Formula & Symmetry & Case & Method & Remark & Result & observed \\
\hline
SnPt2Se6 & P-31m & - & HSE06+D3 & - & volume 24 Å³/atom & - \\
Al$_3$Ni$_2$Ru$_3$Ti$_2$ & P4mm & (110)-oriented surface, 8.5 Å film & r2SCAN & - & theoretical band gap 0.0 eV & - \\
Pd$_2$PtHfTe$_8$ & P3m1 & neutral vacancy on the Te sublattice (site 7 of 8), 36-atom cell & PBEsol & - & density of states within about 0.4 eV of the Fermi level 0.466 states/eV per atom & - \\
titanium monotelluride (TiTe) & P4/nmm & - & r2SCAN+D3(BJ) & - & lattice constant a 3.559 Å; lattice constant c 7.023 Å & - \\
RhCoAs$_2$ & P2$_1$/m & (010)-oriented surface, 3.5 Å film & HSEsol & - & ionization potential 5.4 eV & - \\
Co$_5$V$_4$Sb$_5$ & I$\bar{4}$ & neutral antisite Sb on the vanadium sublattice, 28-atom cell & HSE06 & - & theoretical widest gap near the Fermi level 1.219 eV; theoretical gap between filled and empty levels 1.219 eV & - \\
AlW$_5$Ta$_6$ & Immm & (001)-oriented surface, 20.5 Å film & r2SCAN & - & surface energy 3.1 J/m2 & - \\
Li6CoO4 & P42/nmc & N substituting for O, 1 in 16 & PBEsol+SOC & - & net spin moment of the cell 12.98 μB; largest spin moment on one atom 2.605 μB; largest orbital moment on one atom, in size 0.191 μB & - \\
Pd$_5$YCaSi$_2$ & P4/mmm & neutral vacancy on the Si sublattice, 36-atom cell, from the pure elements & r2SCAN & - & formation energy 2.3 eV & - \\
SnZn$_2$Pd$_4$Ge & P4/mmm & Cd atom occupying a Zn lattice site (8-fold site), 1 in 8 & r2SCAN & - & substitution energy 0.5 eV & - \\
Nb$_2$Fe$_2$O$_7$ & C2/m & - & PBEsol+U & - & magnetic moment 0.7 μB/atom & - \\
RuMo & C2 & (100)-oriented surface, 7.0 Å film & r2SCAN & - & density of states within about 0.2 eV of the Fermi level 1.015 states/eV per atom & - \\
InNaCs$_2$H$_6$ & Fm$\bar{3}$m & neutral vacancy on the Cs sublattice, 40-atom cell & HSE06 & doubtful & net spin moment of the cell 0.250 μB; largest spin moment on one atom 0.005 μB & - \\
Rb$_2$PoCl$_6$ & I4/m & vanadium atom occupying a Po lattice site, 1 in 4 & r2SCAN & - & net spin moment of the cell 1.005 μB; largest spin moment on one atom 1.082 μB & - \\
In$_3$Pd$_4$MgBa$_2$ & C222 & La atom occupying a Ba lattice site, 1 in 6 & r2SCAN+SOC & doubtful: it includes the strain energy of another functional's geometry & substitution energy -0.3 eV & - \\
Mn2Fe3 & C2/m & (100) surface, 11.5 Å film & PBEsol & - & density of states within about 0.2 eV of the Fermi level 1.199 states/eV per atom; spin polarisation near the Fermi level 39.47 % & - \\
Ir$_6$Zr$_2$HfSc$_3$ & Cmmm & - & r2SCAN & - & mean distance from Zr to its 14 nearest neighbours 3.008 Å & - \\
ZnCd$_2$Se$_3$ & P3m1 & (11$\bar{2}$0)-oriented surface, 4.2 Å film & r2SCAN+rVV10 & - & theoretical band gap 2.4 eV & bulk ZnCd2Se3 (alloy, P63mc): band gap = 1.99 eV (295 K, photoluminescence) \\
AlTiN & I$\bar{4}$m2 & - & PET-MAD-S 1.6 (machine-learned potential) & - & bulk modulus 161 GPa & - \\
BaSe2S & P-421m & (100) surface, 14.1 Å film & mTASK & - & ionization potential 5.2 eV & - \\
In$_4$Cu$_5$Ni$_3$ & P$\bar{3}$m1 & (10$\bar{1}$0)-oriented surface, 11.1 Å film & HSE06 & - & work function 4.4 eV & - \\
Bi$_2$La$_7$SbN$_2$ & I4/mmm & - & LDA & - & density of states within about 0.4 eV of the Fermi level 0.692 states/eV per atom & - \\
rock-salt tin selenide & - & (110)-oriented surface, 8.4 Å film & HSE03 & - & electron affinity 3.7 eV & SnSe (orthorhombic (GeS-type, Pnma)): electron affinity = 4.03 eV ((100) face, photoemission plus optical absorption) \\
ZnLaSi & P6$_3$/mmc & - & PBEsol & - & density of states within about 0.4 eV of the Fermi level 0.642 states/eV per atom & - \\
ZrSi2 & C2/c & Zn substituting for Si (next to 2 Si and 6 Zr), 1 in 20 & PBEsol & - & substitution energy 0.4 eV & - \\
Y2PdGa2 & C2/m & (010) surface, 4.3 Å film & HSE06 & - & theoretical band gap 0.0 eV & - \\
InBi & P-6m2 & - & HSE06 & doubtful: it includes the strain energy of another functional's geometry & formation energy 0.1 eV/atom & - \\
tungsten phosphide (WP) & P$\bar{6}$m2 & - & rSCAN & - & density of states within about 0.4 eV of the Fermi level 0.383 states/eV per atom & - \\
GaMg & P$\bar{6}$m2 & Ge atom occupying a Ga lattice site, 1 in 18 & r2SCAN+rVV10 & doubtful & density of states within about 0.4 eV of the Fermi level 0.320 states/eV per atom & - \\
Zn$_2$Ni$_3$Zr & P$\bar{3}$m1 & - & HSEsol & - & theoretical band gap 0.0 eV & - \\
AlGaS$_3$ & - & neutral antisite Ga on the Al sublattice in a sheet, 20-atom cell, from the pure elements & PBEsol & - & formation energy 1.3 eV & - \\
B20 nickel monosilicide & P2$_1$3 & - & WC & - & density of states within about 0.4 eV of the Fermi level 0.357 states/eV per atom & - \\